Calculated properties

r2SCAN meta-GGA run on HfSeH2 (space group R3m) finished: computed minimum direct band gap = 0.964 eV
rVV10 run on WSnS2Se2 (space group P-3m1) (remark: without LO-TO splitting) finished: ω_max(Γ) = 344 cm^-1
GGA-PBEsol run on Sc6GeTe3Se2 (space group C2/m) finished: average of the 6 shortest interatomic distances from the Sc site = 2.814 Å
MACE-MPA-0 (machine-learned potential) run on Zr6OsNi intermetallic (space group I4/mmm) finished: volume per atom = 20.2 A^3/atom
DFT-LDA run on TaZr3Co4 intermetallic (space group Pmmm) finished: net magnetic moment μ = 0.00 μ_B/atom
OFR2 run on wurtzite InP (space group P63mc), +1.5% shear strain between [0001] and [1-100] finished: harmonic average of the effective mass of holes over crystal directions = 0.174 m_e, energy relative to the unstrained structure = 0.460 meV/atom, stress in shear = 0.394 GPa; vs lab value: InP (P63mc): hole mass = 0.25 m_e (nanostructure, in the basal plane, magneto-photoluminescence up to 29 T)
HSE03 run on ordered Sn0.5Si0.3Ge0.2 (space group Cm) finished: computed bandgap = 0.00 eV
GGA-PBEsol run on Mo15Sn2Se19 (molybdenum tin selenide) (space group R-3c), -3% biaxial strain in the (0001) plane, other dimensions held finished: lowest zone-centre optic mode frequency (negative when imaginary) = 30.44 cm^-1
GGA-PBEsol run on Cu3Pt3NiSn intermetallic (space group Amm2) finished: volume per atom = 13.8 A^3/atom
SevenNet-l3i5 (machine-learned potential) run on Nb2N (space group I41/amd) (remark: doubtful: it relaxed to a cell whose proportions differ from the given one's by over 8%) finished: volume per atom = 13.9 A^3/atom
r2SCAN-L run on Au6In2SnSb (gold indium tin antimonide) (space group P-6m2) (remark: doubtful: it includes the strain energy of another functional's geometry) finished: formation energy = 0.02 eV per atom
OFR2 run on B2 MnPd (space group Pm-3m) (remark: not the ground state; doubtful) finished: mean magnitude of the group velocity on the Fermi surface = 5.320 10⁵ m/s
HSE06+D3 run on CF4 phase II finished: cell parameter a = 8.541 Å, b-axis lattice constant = 4.304 Å, c lattice constant = 8.371 Å, theoretical density = 2.175 g/cc, mean NN distance = 1.326 Å, angle between the a and c axes of the conventional cell = 119.1 °; vs lab value: a = 8.435, b = 4.32, c = 8.48 Å (diffraction, on the paper's own axes)
HSE06 hybrid DFT run on MgZn3S3Te (space group P3m1) finished: computed minimum direct band gap = 1.331 eV, harmonic average of the effective mass of holes over crystal directions = 0.326 m_e
PET-OMat-S (machine-learned potential) run on Hf2Pt6C (hafnium platinum carbide) (space group Fm-3m) (remark: doubtful: the cell is unstable against strain in DFT) finished: single-crystal elastic constant C11 = 293.0 GPa, single-crystal elastic constant C12 = 178.0 GPa, single-crystal elastic constant C44 = -52.81 GPa
GGA-PBEsol run on Pd5Ag2Sb (palladium silver antimonide) (space group I4/mmm) finished: density of states within about 0.2 eV of the Fermi energy = 0.452 states/eV per atom, GH = 47.12 GPa, VRH Young's modulus = 129.1 GPa, single-crystal elastic constant C11 = 214.6 GPa, single-crystal elastic constant C12 = 128.3 GPa, single-crystal elastic constant C13 = 152.7 GPa
GGA-PBEsol run on LaZn2In intermetallic (space group Fm-3m) finished: volume per atom = 21.2 A^3/atom
GGA-PBEsol run on Ba2TiSnS6 (barium titanium tin sulfide) (space group P4mm) finished: density of states within about 0.2 eV of the Fermi energy = 0.247 states/eV per atom
HSE06 hybrid DFT run on Cu2GeSSe2 (space group Cmc21) finished: formation energy = -0.36 eV per atom
r2SCAN meta-GGA run on RhNi3Cu4 intermetallic (space group I4/mmm) (remark: doubtful) finished: GH = 59.07 GPa, VRH Young's modulus = 160.8 GPa, single-crystal elastic constant C11 = 231.8 GPa, single-crystal elastic constant C12 = 176.4 GPa, single-crystal elastic constant C13 = 171.8 GPa, single-crystal elastic constant C33 = 233.7 GPa
GGA-PBEsol run on RhAgIr6 (space group P4/mmm) finished: formation energy = 0.22 eV per atom
PBEsol+SOC run on Ag2CoI4 (silver cobalt iodide) (space group P-42m), spins parallel finished: net magnetic moment μ = 0.43 μ_B/atom
WC run on TaAsSe (space group P4/nmm), on the lattice of UAsSe finished: density of states within about 0.2 eV of the Fermi energy = 0.743 states/eV per atom
PBE0 run on Al4BPAs4 (space group Imm2) finished: computed bandgap = 2.12 eV